Simulation summary

SrCu₂Ni₂F₁₂ (strontium copper nickel fluoride) (Pn3̄, no. 201) / r2SCAN+U / incompressibility: 46 GPa
CuBS₂ (R3̄m, no. 166) / DFT (r2SCAN) / net magnetization: 0.00 μB per atom
intermetallic VFeAl (Imma, no. 74) / DFT (r2SCAN) / formation energy from the elements: -0.13 eV atom⁻¹
intermetallic CuSn (Cmcm, no. 63) / DFT (r2SCAN) / net magnetization: 0.00 μB per atom
LiCr₂Re₂F₁₅ (lithium chromium rhenium fluoride) (C2/c, no. 15), (101)-oriented surface / r2SCAN+U / surface energy σ: 0.55 J/m^2
NiAlTaO6 (Pnn2) / r2SCAN+U / net magnetization: 0.00 μB per atom
ZnCoB2O5 (C2/c) / r2SCAN+U / J_s: 0.00 T / energetic preference for ferromagnetism over the lowest-lying alternative ordering: -3.5 meV per magnetic atom
intermetallic LaVMn₂ (P2₁/c, no. 14) / DFT (r2SCAN) / ρ_calc: 6.09 g cm⁻³ / decomposition energy (negative if stable): 47 meV/atom / cohesive energy of the solid: 3.84 eV atom⁻¹ / N(E_F): 0.60 per eV per atom
SbF3 (P4212), no spin / DFT (r2SCAN) / volume per atom: 22.2 A^3/atom; vs observed: SbF3 (Ama2): volume 16.76 Å³/atom (diffraction)
NiAs-type chromium monotelluride(202̄1) surface / DFT (r2SCAN) / workfunction: 4.43 eV
Ti₂FeRu₅B₂ (titanium iron ruthenium boride) (P4/mbm, no. 127) / DFT (r2SCAN) / net magnetization: 0.00 μB per atom
Li3Mg2Hf2O6N (C2/m) / hybrid DFT (HSE06) / computed lowest direct bandgap: 3.93 eV / bandgap calculated with spin–orbit coupling (SOC): 3.79 eV
intermetallic Ni₃In₂Bi₅ (C2/m, no. 12) / DFT (r2SCAN) / net magnetization: 0.00 μB per atom
Mn₂Mo₃O₈ (manganese molybdenum oxide) (P6₃mc, no. 186) / r2SCAN+U / ρ_calc: 5.82 g cm⁻³ / decomposition energy (negative if stable): 64 meV/atom; vs observed: density 5.75 g/cm³ (pycnometry)
Na₂CdZrO₄ (sodium cadmium zirconium oxide) (P2/c, no. 13) / hybrid DFT (HSE06) / formation energy from the elements: -2.23 eV atom⁻¹
Zr₃SiC₂ (P6₃/mmc, no. 194) / DFT (r2SCAN) / net magnetization: 0.00 μB per atom
CrSnSeO₄ (P1, no. 1) / r2SCAN+U+rVV10 / ρ_calc: 5.25 g cm⁻³ / decomposition energy (negative if stable): 218 meV/atom
SrZrO₃ (strontium zirconate) (P2₁/c, no. 14) / DD-r2SCANH with spin-orbit coupling / offset of the lowest direct gap above the band gap computed with DD-r²SCANH: 0.14 eV
In₂Ge₃N₄ (R3̄m, no. 166) / DFT (r2SCAN) / formation energy from the elements: 0.12 eV atom⁻¹
Cu₂P₂O₇ (copper pyrophosphate) (P2₁/m, no. 11) / r2SCAN+rVV10 / net magnetization: 0.00 μB per atom
CaCl2 (Pbcn) / hybrid DFT (HSE06) / computed lowest direct bandgap: 7.11 eV; vs observed: CaCl2 (Pnnm): band gap 10.5 eV (single crystal, XPS and quantum yield)
HfCuSi (Pnma), (013) surface / DFT (r2SCAN) / surface energy σ: 2.07 J/m^2
CoNiGe (cobalt nickel germanide) (Pnma, no. 62) / DFT (r2SCAN) / volume per atom: 11.6 A^3/atom
Ba₃Sb₂O₈ (R3̄m, no. 166) / hybrid DFT (HSE06) / net magnetization: 0.00 μB per atom